Compound  Symmetry  System  Method  Volume [Å³/atom]  experimental value
ordered Si0.5Sn0.5  R-3m, No. 166  -  LDA  26.0  -
GeSi2C2Sn  Imm2  -  GGA-PBEsol  15.0  -
C3TaTiV  I4mm, No. 107  biaxially strained by -0.8% in the (001) plane  PET-OMat-S (machine-learned potential)  10.1  -
Ag2GePbS4  C2/m, No. 12  -  GGA-PBE  20.3  -
SrZn3O4  R-3m  -  SevenNet-l3i5+D3(BJ) (machine-learned potential)  11.4  -
ordered Sc0.75In0.25N  P4/mmm, No. 123  -2% [100] uniaxial strain  PET-MAD-S 1.6 (machine-learned potential)  11.5  -
double perovskite strontium magnesium tungstate  I4/m, No. 87  biaxially strained by -1% in the (001) plane  GGA-PBE  12.6  -
Au2CsGe8Rb5  Pmm2, No. 25  biaxially strained by -1.6% in the (001) plane  GGA-PBEsol  31.7  -
ordered Ge1.5Si1.5N4  C2, No. 5  biaxially strained by +1.5% in the (001) plane  GGA-PBEsol  10.6  -
pyrite-type platinum dibismuthide  Pa-3, No. 205  -  GGA-PBEsol  25.3  volume = 25.08 Å³/atom (diffraction)
half-Heusler LuPdBi  F-43m  -  rev-vdW-DF2  24.5  -
tin antimonide  P6/mmm, No. 191  under 6 GPa  r²SCAN  25.8  SnSb (Fm-3m) at ambient pressure: volume = 28.79 Å³/atom (diffraction)